YNi2Ga (R-3m, no. 166) was studied in DFT-r2SCAN, where its heat of formation equals -0.5 eV per atom.

Au12Zn3Cu (Im-3m, no. 229) was studied in DFT-PBEsol, where its heat of formation equals -0.1 eV per atom.

Ti3Co3NiPtAl2 (Cm, no. 8) was studied in DFT-PBEsol, where its heat of formation equals -0.6 eV per atom.

YZr5In6 (Immm, no. 71) was studied in SevenNet-l3i5 (machine-learned potential), where its heat of formation equals -0.3 eV per atom.

La3BiIn4O12 (Pm) was studied in MACE-MPA-0 (machine-learned potential), where its heat of formation equals -2.4 eV per atom.

Within MACE-MPA-0 (machine-learned potential), Pd8Cd7AuBi2 (C2, no. 5) is found to have a heat of formation of -0.3 eV per atom.

Hf2Ta2C3 (C2/m, no. 12) was studied in r2SCAN+SOC, where its heat of formation equals -0.9 eV per atom.

MnCo4 (I4/m) was studied in DFT-r2SCAN, where its heat of formation equals 0.0 eV per atom.

Within r2SCAN+SOC, Pt2Sn5 (R-3m, no. 166) (remark: doubtful: it includes the strain energy of another functional's geometry) is found to have a heat of formation of -0.3 eV per atom.

SrMgAgZn (R3m, no. 160) was studied in PET-MAD-S 1.6 (machine-learned potential), where its heat of formation equals -0.2 eV per atom.

Within rVV10, La2NiAgZn (P21/m, no. 11) (remark: doubtful: it includes the strain energy of another functional's geometry) is found to have a heat of formation of -0.3 eV per atom.

Li3SbO4 (P2/c, no. 13) was studied in DFT (LDA) (remark: doubtful: it includes the strain energy of another functional's geometry), where its heat of formation equals -2.1 eV per atom.

Within DFT (LDA), CsRb2Ag3AsP (R3m) is found to have a heat of formation of -0.4 eV per atom.

Within DFT-r2SCAN, MgGa3 (Pm-3m, no. 221) is found to have a heat of formation of 0.0 eV per atom.

ordered Cd0.25Zn0.75Se0.5Te0.5 (Cm, no. 8) was studied in DFT-HSE06, where its heat of formation equals -0.7 eV per atom.

Nb4W3C3N4 (P3m1, no. 156) was studied in DFT-PBEsol, where its heat of formation equals -0.7 eV per atom.

Within vdW-DF-cx, L12-ordered CrPt3 (remark: doubtful: it includes the strain energy of another functional's geometry) is found to have a heat of formation of -0.2 eV per atom.

Within DFT (LDA), a sheet of HgB2C8N8 (P-3m1, no. 164) (1 layer) is found to have a heat of formation of 0.4 eV per atom.

Mg3Ga (Pm-3m, no. 221) was studied in PET-OMat-S (machine-learned potential), where its heat of formation equals -0.1 eV per atom.

PtAu4Ag (Cmc21) was studied in DFT-PBEsol, where its heat of formation equals 0.0 eV per atom.

GeSbSe3 (R-3, no. 148) was studied in rev-vdW-DF2, where its heat of formation equals -0.2 eV per atom.

Within DFT (LDA), triclinic CaSi2O5 (remark: doubtful: it includes the strain energy of another functional's geometry) is found to have a heat of formation of -3.3 eV per atom. Experiment gives it a formation enthalpy of -2483 kJ/mol (by high-temperature oxide melt calorimetry).

Within MACE-MPA-0 (machine-learned potential), orthorhombic CaZrO3 (Pnma, no. 62) is found to have a heat of formation of -3.4 eV per atom. As measured, it has a formation enthalpy of -1776 kJ/mol, or -3.682 eV/atom (powder, 298.15 K, hydrofluoric acid solution calorimetry).

Ni5CuAl4 (P4/mmm, no. 123) was studied in SOGGA (remark: doubtful: it includes the strain energy of another functional's geometry), where its heat of formation equals -0.5 eV per atom.

Within DFT-PBEsol, ordered Cs0.5K0.5NaTe (P-3m1, no. 164) is found to have a heat of formation of -1.0 eV per atom.

Within DFT-r2SCAN, Ca6HfSe5S3 (Fmm2, no. 42) is found to have a heat of formation of -2.2 eV per atom.

Within DFT-HSE06, SrCa2Zn2 (I4/mmm, no. 139) (remark: doubtful: it includes the strain energy of another functional's geometry) is found to have a heat of formation of -0.1 eV per atom.

A sheet of LaH2I (R-3m, no. 166) (1 layer) was studied in r2SCAN+D3(BJ), where its heat of formation equals -1.2 eV per atom.

BaMg2Ge2 (I4/mmm) was studied in DFT-r2SCAN, where its heat of formation equals -0.6 eV per atom.

Within N12, SrLa2SnO6 (P21/c, no. 14) (remark: doubtful: it includes the strain energy of another functional's geometry) is found to have a heat of formation of -2.7 eV per atom.

Cd2HgS2Se (Cmc21, no. 36) was studied in DFT-PBEsol, where its heat of formation equals -0.5 eV per atom.

Within MACE-MPA-0+D3(BJ) (machine-learned potential), Ti6InGaSe (F-43m, no. 216) is found to have a heat of formation of -0.3 eV per atom.